First-principles data

Task: estimate the OFR2 result for HfTiZr2Ta4Ge4 (space group P4mm).
Answer: calculated VBM–CBM gap 0.00 eV

Q: What does HSE06 give for Mg$_{2}$Si$_{3}$ (space group Pnnm)?
A: The calculated VBM–CBM gap is 0.00 eV.

Q: What does HSE06 give for FeLa$_{2}$LiO$_{6}$ (space group R$\bar{3}$) (uniaxial strain ∥ [0001]: -0.75%) (remark: not the ground state)?
A: The calculated VBM–CBM gap is 2.61 eV.

Q: What does HSE06 give for Ni$_{2}$Sr$_{2}$As$_{2}$N (space group C2/m) (uniaxial strain ∥ [001]: +2%)?
A: The calculated VBM–CBM gap is 0.00 eV.

Task: estimate the HSE06+D3 result for VS$_{2}$H (space group R3m) (uniaxial strain ∥ [1$\bar{1}$00]: +2%).
Answer: calculated VBM–CBM gap 1.66 eV

In experiments on PbO2 (β, P42/mnm), the optical gap is 1.7 eV.
Q: What does LDA give for PbO$_{2}$ (space group I4$_{1}$/amd)?
A: The calculated VBM–CBM gap is 0.00 eV.

Q: What does HSE06@PBE give for W3MoO12 (space group Pmm2) (-0.5% biaxial strain in the (010) plane)?
A: The calculated VBM–CBM gap is 1.99 eV.

Q: What does HSE06 give for ordered CdHf$_{0.5}$Zr$_{0.5}$N$_{2}$ (space group P2/m) (constrained to the Mg$_{2}$HfZrN$_{4}$ lattice)?
A: The calculated VBM–CBM gap is 2.86 eV.

Q: What does r²SCAN+rVV10 give for Al$_{6}$Ga$_{2}$Mn (space group P$\bar{6}$2m) (uniaxial strain ∥ [0001]: -2%)?
A: The calculated VBM–CBM gap is 0.00 eV.

Experimentally, unstrained Si (4-layer polytype, P63/mmc) has a band gap of 1.2 eV (optical transmission).
Task: estimate the HSE06 result for hexagonal diamond Si (-2.4% biaxial strain parallel to (11$\bar{2}$0)).
Answer: calculated VBM–CBM gap 0.40 eV

Task: estimate the HSE06 result for Bi$_{4}$Ag$_{2}$Au (space group C2/m) (constrained to the AuAg$_{2}$Sn$_{4}$ lattice).
Answer: calculated VBM–CBM gap 0.00 eV

Task: estimate the HSE06 result for Sn$_{7}$S$_{2}$Se$_{2}$Te$_{3}$ (space group R$\bar{3}$m).
Answer: calculated VBM–CBM gap 0.00 eV